Computed values

(100) ordered Zr₀.₅Ti₀.₅O₂ surface (space group C2/m), t_film = 15.2 Å
functional: GGA-PBEsol
computed direct band gap: 2.117 eV
lab value: bulk Zr0.5Ti0.5O2 (alloy, Pbcn): band gap = 3.65 eV (diffuse reflectance at room temperature)

SrAl₂Si₂ (space group P3̄m1), Sn dopant on an Al site (Sn_Al), 1 of 12 replaced
functional: r²SCAN
density of states N(E) averaged over approximately EF ± 0.4 eV: 0.126 states/eV per atom

copper (Cu)
functional: GGA-PBEsol
volume per atom: 11.3 Å³ per atom
lab value: volume = 11.83 Å³/atom (diffraction)

(112̄0) ZnInAlO₄ surface (space group R3m), t_film = 6.6 Å
functional: HSE03
computed direct band gap: 3.039 eV

(112̄0) InGaPAs surface (space group P3m1), t_film = 4.1 Å
functional: GGA-PBEsol
electron affinity: 3.76 eV

corundum-type In2O3 (space group R-3c), (0001) surface, 7.3 Å film
functional: SevenNet-l3i5+D3(BJ) (machine-learned potential)
surface energy per unit area: 1.23 J m-2

ordered Sc₀.₇₅In₀.₂₅N (space group P4/mmm)
functional: GGA-PBE
lattice constant a: 3.220 Å
length of lattice vector c: 9.176 Å
ρ: 5.334 g/cm³
average nearest-neighbor distance: 2.242 Å
min. internuclear distance: 2.210 Å

L12 Pd₃Pt
functional: GGA-PBE
volume per atom: 15.3 Å³ per atom

ruthenium aluminide (RuAl) (space group P4/mmm), biaxially strained by -2.4% in the (001) plane
functional: GGA-PBE
density of states N(E) averaged over approximately EF ± 0.4 eV: 0.705 states/eV per atom

MoSTe (space group P3̄m1), neutral Te self-interstitial (Teᵢ), 36-atom supercell, referenced to the pure elements
functional: PET-OMat-S+D3(BJ) (machine-learned potential)
remark: doubtful: the cells may differ in a second way, such as a distortion that only some of them made, so their differences needn't come from the stated change
ΔEf: 2.41 eV

L12 MgAg3 (space group Pm-3m), (111) surface, 4.7 Å film
functional: r2SCAN+D4
remark: doubtful: it includes the strain energy of another functional's geometry
surface energy per unit area: 1.00 J m-2

zinc-blende aluminium phosphide (space group F4̄3m), Hg dopant on an Al site (Hg_Al), 1 of 27 replaced
functional: r²SCAN
remark: doubtful
total spin magnetic moment of the cell: 0.075 Bohr magnetons
largest atomic spin magnetic moment: 0.005 Bohr magnetons